| Formula | Symmetry | System | Functional | Remark | Result | measured |
|---|---|---|---|---|---|---|
| bcc elemental iron | - | - | GGA-PBEsol | - | density of states within about 0.2 eV of the Fermi level 0.928 states/eV per atom; mean Fermi velocity 4.072 10⁵ m/s; spin polarisation near the Fermi level 47.64 %; shear modulus (Hill average) 100.3 GPa; Young's modulus (Hill average) 261.6 GPa; elastic constant C11 322.1 GPa | shear modulus 81.6 GPa (bcc), Young's modulus 212 GPa (polycrystal, 293 K, flexural resonance), C11 234 GPa (single crystal, 300 K) |
| ZrNi₃ | Pm3̄m, cubic | using the TiNi₃ cell parameters | GGA-PBEsol | - | shear modulus (Hill average) 115.5 GPa; Young's modulus (Hill average) 307.9 GPa; elastic constant C11 423.9 GPa; elastic constant C12 247.8 GPa; elastic constant C44 138.5 GPa; largest spin moment on one atom 0.000 μB | - |
| MgZn7O8 | Pm | +1.6% uniaxial strain along [010], other dimensions held | HSE06+D4 | - | computed band gap 2.62 eV | - |
| Ge₃HfO₈ | C2/m, monoclinic | - | LDA+U | - | electron effective mass 0.29 m_e | - |
| Sn₂N₂S | P6₃/mmc, hexagonal | - | GGA-PBEsol | doubtful | mean distance to the nearest neighbour 2.267 Å; mean distance from the Sn site to its 4 nearest neighbours 2.182 Å | - |
| anatase hafnium(IV) oxide | - | P = 9 GPa | LDA | - | computed band gap 4.45 eV | HfO2 (amorphous) at ambient pressure: band gap 5.7 eV (electron energy loss spectroscopy) |
| silicon(IV) selenide | I4̄2d, tetragonal | - | r2SCAN0 | - | computed smallest direct gap 3.964 eV | - |
| Zr₂Ge₂PBr | P4mm, tetragonal | - | GGA-PBE | - | formation energy -0.78 eV/atom | - |
| NaYGe₂O₆ | P4/mmm, tetragonal | P = 4 GPa | optB88-vdW | - | computed band gap 0.87 eV | - |
| NiAg | R3̄m, rhombohedral | +1% uniaxial strain parallel to [0001] | GGA-PBE | doubtful | density of states within about 0.2 eV of the Fermi level 0.998 states/eV per atom | - |
| 6H-carborundum | - | P63mc starting geometry (form 2) | optB88-vdW | doubtful: it includes the strain energy of another functional's geometry | energy relative to the R3m structure 0.13 meV/atom | - |
| antiperovskite Ca₃SnO | - | +2.25% uniaxial strain parallel to [001] | RPBE+D3 | without LO-TO splitting | highest zone-center phonon 280 cm-1 | - |